Computed values

According to hybrid DFT (HSE06), InNbO4 (F-43m) (remark: without LO-TO splitting) has a top zone-centre optical mode of 1009 cm-1. In experiments on InNbO4 (P2/c), the highest zone-centre phonon is 817 cm⁻¹ (powder, Raman spectroscopy).